Computed values

Mn2Ga3 (Cmmm) by r2SCAN => net magnetization 0.00 μB/atom
orthorhombic Ag2 Ge1 S1 Se2 (Cmc21) by r2SCAN => volume per atom 24.4 A^3/atom
tetragonal Nb3 Ta4 V1 (P4/mmm) by r2SCAN => mass per unit volume 12.43 g/cm³, decomposition energy (negative if stable) 39 meV/atom, E_coh per atom 6.97 eV atom⁻¹, DOS at EF 1.04 per eV per atom
rhombohedral B2 Ca1 Ge1 O6 (R-3) by a search for surface states (r²SCAN) => computed energy depth to which empty surface states extend into the bandgap 0.32 eV, computed energy by which filled surface states extend into the bandgap 0.79 eV, computed energy range of the band gap covered by surface states 1.11 eV
orthorhombic Mn1 Se36 W17 (Amm2) by r²SCAN+rVV10 (remark: the magnetic order is undecided) => net magnetization 0.02 μB/atom
orthorhombic B2 Ir2 Pr1 (Fddd) by r2SCAN => formation energy per atom -0.82 eV atom⁻¹
Y2In3 (P4/mbm), (201) surface by r2SCAN => surface energy 0.91 J/m²
monoclinic As2 Mg1 O7 Sr1 (P21/c) by a hybrid's calculation of manganese's light (HSE06 ΔSCF on r²SCAN+U's structure, scaled to measurement) => Mn²⁺ photoluminescence (PL) energy 1.762 eV
monoclinic Ca2 O8 Ti3 (C2/m), start: r²SCAN by GW (G0W0 from r²SCAN) => computed electronic band gap 4.89 eV
orthorhombic O4 Sn1 Zr1 (Cmmm), start: r²SCAN by GW (G0W0 from r²SCAN) => computed electronic band gap 4.35 eV
(112)-oriented tetragonal Ag2 Pd5 Sb1 surface (I4/mmm) by r2SCAN => surface energy 1.31 J/m²
orthorhombic Mo16 Ni31 Ru1 (Fmm2) by r2SCAN => volume per atom 12.1 A^3/atom
rhombohedral Ge2 Mn1 Te4 (R-3m) by r²SCAN+rVV10 => E_exfol 20.9 meV/Å²
CsCl-type cobalt monosilicide by r2SCAN => largest local moment 0.97 μ_B, saturation magnetisation μ_0M_s 0.51 T, unsigned degree of spin polarisation at EF 41 %, energy change from FM to the most stable non-FM ordering 61 meV per magnetic atom
(111)-oriented orthorhombic Bi2 Ca1 surface (Cmcm) by r²SCAN+rVV10 (remark: perhaps lowered by a distortion) => surface energy 0.63 J/m²
Ca2In2S5 (P-3m1) by HSE06 => computed minimum direct band gap 1.67 eV, computed E_gap with SO coupling 1.64 eV
hexagonal Co3 Sc2 Si1 (P63/mmc) by r²SCAN+rVV10 => mass per unit volume 5.95 g/cm³, decomposition energy (negative if stable) 13 meV/atom, E_coh per atom 5.23 eV atom⁻¹, DOS at EF 0.68 per eV per atom
Cu2BeGeS4 (I-4) by r²SCAN+rVV10 => bulk modulus K 92 GPa
Zn3TeO6 (R-3) by HSE06 => computed minimum direct band gap 3.57 eV, computed E_gap with SO coupling 3.39 eV, mass per unit volume 6.18 g/cm³, decomposition energy (negative if stable) 32 meV/atom
triclinic Mn1 Mo3 Nb8 O32 (P1) by r2SCAN (remark: the magnetic order is undecided) => net magnetization 0.02 μB/atom
Li4UO5 (I4/m) by r2SCAN => volume per atom 9.9 A^3/atom
(001)-oriented monoclinic K1 La1 S4 Si1 surface (P21) by r2SCAN => surface energy 0.16 J/m²
monoclinic In1 Nb3 O9 (Cc) by r²SCAN+rVV10 => net magnetization 0.00 μB/atom
cubic La2Zr2O7 (lanthanum zirconate) (Fd-3m) by r²SCAN+rVV10 => E_surf of the energetically most favourable (001) termination 1.696 J/m²